Simulation summary

formula; symmetry; system; experiment; theory; remark; result
In2SeS; -; two-dimensional structure, biaxial in-plane strain ε = +1.2%; -; HSE06; doubtful; E_vac − E_CBM 4.23 eV
galena (PbS); No. 225; -; a = 5.936 Å (galena), density = 7.58 g/cm³ (galena); r²SCAN+rVV10; -; "a 5.946 Å; mass per unit volume 7.558 g/cc; mean NN distance 2.973 Å; minimum Pb–neighbor distance d_min 2.973 Å"
Bi2Br2ClI3; -; two-dimensional structure; -; PBEsol; -; computed minimum vertical band gap 2.719 eV
B2PN; No. 115; under 2 GPa pressure; -; PBE; -; "a 2.897 Å; c-axis lattice parameter 4.144 Å; mass per unit volume 3.179 g/cc; mean NN distance 1.735 Å; mean bond length between the B site and its 4 nearest neighbours 1.787 Å"
SnMgO2; No. 99; -; -; PBEsol+D3; -; computed band gap 1.47 eV
MgCdSSe; R3m; +2.25% uniaxial strain along [11-20]; -; PET-OMat-S+D3(BJ) (machine-learned potential); -; "strain energy 1.726 meV/atom; axial stress under uniaxial loading (tensile positive) 0.944 GPa"
Ga3P2As; No. 156; -; -; PBEsol; -; "mass per unit volume 4.577 g/cc; mean NN distance 2.368 Å; a 3.897 Å; c-axis lattice parameter 9.546 Å; mean bond length between the Ga site and its 4 nearest neighbours 2.387 Å"
Ti2ZrN2O; No. 107; (100) biaxial strain, ε = +1.5%; -; PBEsol; -; computed band gap 0.00 eV
Hf2MgO5; No. 63; (010) biaxial strain, ε = +0.5%; -; PBEsol; -; "a 3.955 Å; unit-cell edge length b 10.21 Å; c-axis lattice parameter 10.41 Å; mass per unit volume 7.285 g/cc; mean NN distance 2.010 Å; shortest Hf–X distance (X in the first shell) 1.965 Å"
SnPb4SeTe4; R3m; -; -; PET-OMAD-S (machine-learned potential); -; "shear modulus (VRH average) 20.70 GPa; Hill-averaged Young's modulus 53.10 GPa; Poisson's ratio (Hill) 0.283; longitudinal sound speed in the polycrystalline material 2.923 km s⁻¹; transverse elastic wave velocity in the polycrystal 1.609 km s⁻¹; Debye temperature ΘD from the average sound velocity 168.3 K"
WHfO4; No. 123; (110) biaxial strain, ε = +3%; -; PET-MAD-S 1.6 (machine-learned potential); -; "strain energy 35.47 meV/atom; average in-plane normal stress (+ tensile, − compressive) 17.75 GPa"
SrMg2Bi2; P-3m1; on the lattice of CaMg2Bi2; -; PBEsol; -; "mean NN distance 2.976 Å; mean bond length between the Sr site and its 6 nearest neighbours 3.311 Å"
Mg8S5Se3; No. 156; -; -; PBEsol; -; volume per atom 23.9 A^3/atom
B20 MnSi; -; (001) biaxial strain, ε = -0.5%; unstrained MnSi (P213): volume = 11.82 Å³/atom (diffraction); PBEsol; -; volume per atom 11.1 A^3/atom
HfTe2; No. 164; (0001) biaxial strain, ε = +1.2%; -; LDA; -; "electronic DOS in a window of about ±0.2 eV centered on the Fermi energy 0.291 states/eV per atom; mean Fermi speed 4.821 10⁵ m/s"
Al4In3P3As4; No. 160; +1.6% [0001] uniaxial strain, lateral dimensions fixed; -; PET-OMat-S (machine-learned potential); -; "strain energy 2.469 meV/atom; axial stress under uniaxial loading (tensile positive) 1.968 GPa"
ScGe2SbTe5; P3m1; +3% biaxial strain in the (0001) plane, other dimensions held; -; rev-vdW-DF2; -; "strain energy 15.79 meV/atom; average in-plane normal stress (+ tensile, − compressive) 2.670 GPa"
SnGeSi2O8; P1; -0.5% biaxial strain in the (001) plane; -; PBE; -; "strain energy 0.240 meV/atom; average in-plane normal stress (+ tensile, − compressive) -0.172 GPa"
ZrS2; No. 137; -; -; PBEsol; -; lowest zone-centre optic mode frequency (negative when imaginary) -47.77 cm^-1
VTaC2; No. 123; fixed TaNbC2 cell; -; WC; -; "electronic DOS in a window of about ±0.2 eV centered on the Fermi energy 0.568 states/eV per atom; mean Fermi speed 4.737 10⁵ m/s"
ZrSiO4; P21/c; -; ZrSiO4 (I41/amd): volume = 10.99 Å³/atom (diffraction); SevenNet-l3i5 (machine-learned potential); -; volume per atom 10.4 A^3/atom
Al10CoMo; No. 148; (0001) biaxial strain, ε = +1.6%; -; LDA; -; volume per atom 14.6 A^3/atom
GaLaSrO4; No. 107; (110) biaxial strain, ε = +1.5%; -; PET-OMat-S (machine-learned potential); -; volume per atom 13.9 A^3/atom
GaAl3O6; No. 8; (010) biaxial strain, ε∥ = -4.5%, ε⊥ = 0; -; PBE+D3(BJ); doubtful; directionally averaged hole effective mass (harmonic mean) 3.145 m_0